Simulation summary

Ga2CGe [P63/mmc, #194] by DFT (PBEsol) → DOS within ~0.2 eV of EF 0.220 states/eV per atom
layered perovskite Sr2RuO4 [I4/mmm, #139] by revPBE → DOS within ~0.2 eV of EF 0.446 states/eV per atom, spin polarization ratio near the Fermi energy 17.43 %, largest on-site spin moment 0.789 μB
B1 LaSe by DFT-LDA → DOS within ~0.2 eV of EF 0.501 states/eV per atom, average vF 8.415 10⁵ m/s, GH 32.28 GPa, aggregate Young's modulus Y (VRH) 85.80 GPa, C11 208.2 GPa, C12 21.34 GPa
rocksalt InP by PW91 → DOS within ~0.2 eV of EF 0.558 states/eV per atom, average vF 7.051 10⁵ m/s
CoPt3GeSi3 [Pm, #6], under an applied pressure of 8 GPa by LAK → DOS within ~0.2 eV of EF 0.257 states/eV per atom
Pt2Al3 [P-3m1, #164], (0001)-plane biaxial strain: -2.4%, cell clamped out of plane by DFT (PBEsol) → DOS within ~0.2 eV of EF 0.165 states/eV per atom, elastic strain energy 23.02 meV per atom, direction-averaged in-plane stress σip (positive for tension) -10.15 GPa
rock-salt HfN [Fm-3m] by DFT-LDA → DOS within ~0.2 eV of EF 0.294 states/eV per atom, average vF 11.20 10⁵ m/s, GH 178.4 GPa, aggregate Young's modulus Y (VRH) 449.2 GPa, C11 698.3 GPa, C12 116.4 GPa [experiment: shear modulus = 174 GPa (rock salt), Young's modulus = 420 GPa (ceramic, 298 K, stoichiometric, porosity unknown), C11 = 679 GPa (295 K, neutron scattering), C12 = 119 GPa (295 K, neutron scattering)]
Ta3Zr2NbN3 [Cm, #8], (001) biaxial strain, ε = +0.5% by r2SCAN meta-GGA → DOS within ~0.2 eV of EF 0.309 states/eV per atom, elastic strain energy 0.981 meV per atom, direction-averaged in-plane stress σip (positive for tension) 2.207 GPa
FeCoPtNi [Pmmm, #47], uniaxial strain ∥ [001]: -0.8% by DFT (PBEsol) → DOS within ~0.2 eV of EF 0.731 states/eV per atom, spin polarization ratio near the Fermi energy -47.60 %, largest on-site spin moment 2.882 μB, elastic strain energy 0.668 meV per atom
HfTaNbC3 [P3m1, #156], uniaxial strain ∥ [0001]: -3% by rev-vdW-DF2 → DOS within ~0.2 eV of EF 0.253 states/eV per atom, elastic strain energy 15.43 meV per atom, σ (uniaxial, tension positive) -14.36 GPa
Ta2WGe6 [C222, #21], -4.5% strain along the [100] axis, no transverse cell relaxation by DFT-LDA → DOS within ~0.2 eV of EF 0.315 states/eV per atom
L12 MnNi3 by DFT (PBE) → DOS within ~0.2 eV of EF 0.985 states/eV per atom, average vF 2.451 10⁵ m/s, spin polarization ratio near the Fermi energy 7.86 %, largest on-site spin moment 3.020 μB [experiment: ordered moment = 3.18 μB (powder, for Mn, ordered, W = 0.905, neutron diffraction)]
In [Pm-3m, #221] by revPBE → DOS within ~0.2 eV of EF 0.596 states/eV per atom
full-Heusler LiRhGa2 by DFT (PBEsol) → DOS within ~0.2 eV of EF 0.382 states/eV per atom, average vF 8.315 10⁵ m/s, GH 42.24 GPa, aggregate Young's modulus Y (VRH) 113.7 GPa, C11 140.8 GPa, C12 114.0 GPa
TaNbSSe3 [P3m1, #156] by r2SCAN meta-GGA → DOS within ~0.2 eV of EF 0.814 states/eV per atom
Ni5Hg4Ga [P4/m, #83] by r2SCAN meta-GGA → DOS within ~0.2 eV of EF 0.554 states/eV per atom